When SnMgO₂ (Pmm2) (Pmm2 order with 75% unlike pairs) is calculated with LDA, the formation energy per atom is -2.00 eV per atom.
When BiI₃ (bismuth iodide) (P3̄) is calculated with HSE06@PBE, the calculated bandgap is 3.06 eV. In experiments on BiI3 (R-3), the optical gap is 1.73 eV (298 K, optical absorption).
We ran WC on Fe₂MnSi (Fm3̄m) and found that its total magnetic moment per atom is 0.75 Bohr magnetons per atom. In experiments on it, the saturation moment per atom is 0.4625 μB (2 K, spontaneous magnetization).
When NbTiN₂ (C2/m) is calculated with AM05, the formation energy per atom is -1.72 eV per atom.